{"formula": "K2ThF6", "sg": "P-62m", "case": "oxygen substitutional on fluorine (10-fold site), x_O = 16.7%", "xc": "TASK", "net magnetic moment of the simulation cell (spin only) [Bohr magnetons]": 1, "maximum spin magnetic moment on a single atom [Bohr magnetons]": 0.790}
{"formula": "Hf3Zn3N", "sg": "Fd-3m", "case": "indium substitutional on hafnium, 1 of 12 replaced", "xc": "PET-OMat-S (machine-learned potential)", "substitution energy [eV]": 2.4}
{"formula": "wurtzite-derived β-copper gallium oxide", "case": "lead substitutional on gallium, 1 of 8 replaced", "xc": "DFT-HSE06", "remark": "doubtful: the cell isn't fully relaxed", "calculated maximum gap around the Fermi energy [eV]": 1.422, "calculated occupied-unoccupied gap [eV]": 1.422, "net magnetic moment of the simulation cell (spin only) [Bohr magnetons]": 1, "maximum spin magnetic moment on a single atom [Bohr magnetons]": 0.701, "experiment": "undoped CuGaO2 (Pna21): band gap = 1.47 eV (powder, diffuse reflectance absorption edge)"}
{"formula": "tin dioxide", "sg": "P6_322", "xc": "DFT-HSE06", "calculated VBM–CBM gap [eV]": 3.9, "experiment": "SnO2 (P42/mnm): band gap = 3.6 eV (300 K, optical)"}
{"formula": "Mn5Si3-type Y5Si3", "case": "lead substitutional on silicon, 1 of 12 replaced", "xc": "optB86b-vdW", "remark": "doubtful: it includes the strain energy of another functional's geometry", "substitution energy [eV]": 0.7}
{"formula": "C40 chromium disilicide", "case": "vanadium substitutional on silicon, 1 of 18 replaced", "xc": "DFT-r2SCAN", "substitution energy [eV]": 1.1}
{"formula": "ScAuO3", "sg": "Cmmm", "case": "neutral Sc-on-Au antisite (site 1 of 2), 30-atom cell", "xc": "GW (G0W0 from r2SCAN)", "calculated maximum gap around the Fermi energy [eV]": 3.154, "calculated occupied-unoccupied gap [eV]": 3.154}
{"formula": "B7N4P3", "sg": "Cm", "xc": "DFT-r2SCAN", "remark": "doubtful: it includes the strain energy of another functional's geometry", "formation energy per atom [eV per atom]": -0.4}